## NiPtAg2Cu4 [P4/mmm], +2.4% biaxial strain in the (001) plane
EAM (force field) results
mean atomic volume: 13.8 Å3/atom

## CsSr2AsCl2 [P-6m2]
MACE-MPA-0 (machine-learned potential) results
softest optical mode frequency at q = 0 (negative if unstable): 24.61 cm⁻¹

## cubic CsPbBr3, +1.5% shear strain between [001] and [110]
HSEsol results
calculated band-gap energy: 2.35 eV

## antifluorite K2PtCl6
HSE06@PBE results
calculated direct band gap: 3.144 eV

## beta-GaSe
DFT (LDA) results
mean atomic volume: 24.0 Å3/atom
measured: volume = 24.24 Å³/atom (diffraction)

## alpha-BiF3
DFT (LDA) results
remark: doubtful: it includes the strain energy of another functional's geometry
E − E(Pnma): 184.9 meV per atom

## Sn3SSeTe [C2]
DFT-PBE results
mean atomic volume: 28.8 Å3/atom

## Ru2CoPdSi8 [P2/m]
PET-OMat-S (machine-learned potential) results
mean atomic volume: 14.9 Å3/atom

## MnFe2Co2Ni7 [Amm2], -1.2% biaxial strain in the (001) plane
SevenNet-0 (machine-learned potential) results
mean atomic volume: 10.9 Å3/atom

## ScB2N3 [R32]
r2SCAN+rVV10 results
E_form: -1.00 eV/atom

## ScSi2TaO8 [I-4m2], +2% uniaxial strain along [001], other dimensions held
DFT-PBE results
calculated direct band gap: 3.718 eV

## KNaVF6 [F-43m]
MACE-MPA-0 (machine-learned potential) results
softest optical mode frequency at q = 0 (negative if unstable): 17.32 cm⁻¹

## Nb2Se2STe, freestanding sheet, -1% uniaxial strain in its plane, at right angles to a shortest lattice vector
DFT-PBEsol results
density of states N(E) averaged over approximately E_F ± 0.2 eV: 0.873 states/eV per atom
strain energy per atom: 1.175 meV per atom
uniaxial stress as force per unit width (positive for tension): -0.834 N/m

## SO3 [R-3c]
PBE0@PBE results
calculated direct band gap: 3.774 eV

## Sn2Si2CGe3 [R3m]
SCAN results
density of states N(E) averaged over approximately E_F ± 0.2 eV: 0.164 states/eV per atom

## NaAlSi [P4/nmm], +0.5% biaxial strain in the (110) plane
DFT-PBE results
softest optical mode frequency at q = 0 (negative if unstable): 98.44 cm⁻¹

## MoSeTe [P-6m2]
HSE06@PBE results
calculated direct band gap: 1.163 eV

## Sc2InGaN4 [C2]
DFT (LDA) results
mean atomic volume: 10.9 Å3/atom

## Si2CO6 [C2]
MACE-MPA-0 (machine-learned potential) results
mean atomic volume: 10.7 Å3/atom

## KAgBr2 [P-3m1]
DFT (r2SCAN) results
CBM effective mass: 0.32 mₑ

## Si3GePb2 [F222]
MACE-MPA-0 (machine-learned potential) results
mean atomic volume: 22.4 Å3/atom

## K2NiO2 [I4/mmm], -3.6% biaxial strain in the (001) plane
SevenNet-l3i5 (machine-learned potential) results
softest optical mode frequency at q = 0 (negative if unstable): 95.25 cm⁻¹

## TiTaC2 [P4/mmm]
DFT-PBEsol results
density of states N(E) averaged over approximately E_F ± 0.2 eV: 0.295 states/eV per atom
mean Fermi speed: 6.873 10⁵ m/s

## PtBi [Pm-3m]
DFT (LDA) results
remark: doubtful: it includes the strain energy of another functional's geometry
E − E(P63/mmc): 254.4 meV per atom

## w-AlN
DFT-PBEsol results
calculated band-gap energy: 4.27 eV
measured: band gap = 6.2 eV (wurtzite, 300 K, direct)

## KSc3VP4 [P-43m], +2.4% biaxial strain in the (001) plane, other dimensions held
PET-OMat-S (machine-learned potential) results
strain energy per atom: 9.665 meV per atom
direction-averaged in-plane stress σ_ip (positive for tension): 2.246 GPa

## TaSnSe4, freestanding sheet, +1% biaxial strain in its plane
DFT-PBE results
work function Φ: 5.37 eV

## CuP2 [P2_1/c], -0.5% biaxial strain in the (010) plane
DFT-PBE results
lattice parameter a: 5.775 Å
lattice parameter b: 4.850 Å
unit-cell parameter c: 7.504 Å
density ρ: 4.294 g/cm^3
average nearest-neighbor distance: 2.227 Å
shortest Cu–neighbor distance in the first coordination shell: 2.265 Å
measured: CuP2 (P21/c): a = 5.8, b = 4.806, c = 7.526 Å (X-ray diffraction, on the paper's own axes); unstrained CuP2 (P21/c): density = 4.2 g/cm³

## Ba3SrZr2O8 [Amm2], +1.5% uniaxial strain along [001]
DFT-PBEsol results
remark: doubtful
m_h* (harmonic average over directions): 1.709 mₑ

## cubic SrZrO3
GW (G0W0@PBE) results
calculated direct band gap: 5.269 eV

## L12 Ni3Ge [Pm-3m]
DFT (LDA) results
remark: doubtful
density of states N(E) averaged over approximately E_F ± 0.2 eV: 0.447 states/eV per atom

## Tl2Ga2SSe3 [P3m1]
SevenNet-0 (machine-learned potential) results
remark: doubtful: it includes the strain energy of another functional's geometry
E_form: -0.32 eV/atom